Computed values

Co3PtSi4 in R3; PBE; V/N: 11.8 A^3/atom
TlSe-type TlInTe2 in I4/mcm; LDA; V/N: 29.9 A^3/atom [observed: volume = 32.28 Å³/atom (diffraction)]
Hf2GeSi3N8 in Pm; PET-MAD-S 1.6+D3(BJ) (machine-learned potential); V/N: 12.3 A^3/atom
AlIn4Ga3N8 in P-4; MACE-MPA-0 (machine-learned potential); V/N: 13.5 A^3/atom
Sn2Ge3SeTe4 in Cm; PBEsol; V/N: 27.4 A^3/atom
EuTe in Fm-3m; MACE-MPA-0 (machine-learned potential); V/N: 34.7 A^3/atom [observed: volume = 35.68 Å³/atom (diffraction)]
alpha′-Ag3In in Pm-3m; PBEsol; V/N: 17.7 A^3/atom [observed: volume = 17.79 Å³/atom (diffraction)]
Cd4Se3S in P-43m; PBE+D3; V/N: 27.5 A^3/atom
Sc2TaNbN4 in P-6m2; PET-MAD-S 1.6 (machine-learned potential); V/N: 10.8 A^3/atom
RhTaO4 in I41md; r²SCAN; V/N: 11.3 A^3/atom
MoSSe in P-3m1; PBE+D3(BJ); V/N: 18.4 A^3/atom
HfTiV2O8 in Pm; PBEsol; V/N: 16.6 A^3/atom
Sr2ZrTiO6 in Fm-3m; PET-MAD-S 1.6+D3(BJ) (machine-learned potential); V/N: 12.9 A^3/atom
rhombohedral In2O3; CHGNet 0.3.0 (machine-learned potential); V/N: 13.3 A^3/atom [observed: volume = 12.61 Å³/atom (diffraction)]
ReFe3 in P6_3/mmc; PBEsol; V/N: 11.0 A^3/atom
Y3Al2 in P42/mnm; SevenNet-0 (machine-learned potential); V/N: 26.0 A^3/atom
WMoSe4 in Pmma; PBE+D3(BJ); V/N: 19.8 A^3/atom
antiferrodistortive SrTiO3; rigid-ion Morse (force field) (remark: doubtful); V/N: 12.1 A^3/atom [observed: volume = 11.84 Å³/atom (diffraction)]
CsK3Se2S4 in Cm; PET-OMAD-S+D3(BJ) (machine-learned potential); V/N: 26.3 A^3/atom
Au5CuSn6 in P-3m1; PBE; V/N: 23.1 A^3/atom
WZ InAs; PET-OMat-S (machine-learned potential); V/N: 29.7 A^3/atom [observed: InAs (F-43m): volume = 27.79 Å³/atom (diffraction)]
InN in F-43m; PBE; V/N: 16.1 A^3/atom [observed: InN (P63mc): volume = 15.39 Å³/atom (diffraction)]
NaZnF3 in Pnma; PBEsol; V/N: 11.7 A^3/atom [observed: volume = 11.72 Å³/atom (293 K, diffraction)]
beta-quartz GeO2; PBE+D3; V/N: 16.7 A^3/atom [observed: GeO2 (P42/mnm): volume = 9.23 Å³/atom (diffraction)]
zinc-blende CdS in F-43m; MACE-MPA-0+D3(BJ) (machine-learned potential); V/N: 25.3 A^3/atom [observed: volume = 24.81 Å³/atom (diffraction)]
InGaBAs3 in P3m1; PBE; V/N: 22.2 A^3/atom
In4GaSb5 in Imm2; SevenNet-0 (machine-learned potential); V/N: 35.2 A^3/atom
Cd4SeS3 in P-43m; PET-OMAD-S+D3(BJ) (machine-learned potential); V/N: 24.8 A^3/atom
MgZn3O4 in Amm2; PET-OMat-S (machine-learned potential); V/N: 12.9 A^3/atom
W3Ru3Al2Si in P-6; PBE; V/N: 14.9 A^3/atom
Cu2Al3 in P-3m1; PET-MAD-S 1.6 (machine-learned potential); V/N: 14.6 A^3/atom
GaAlAs2 in Pmn2_1; SevenNet-l3i5 (machine-learned potential); V/N: 23.8 A^3/atom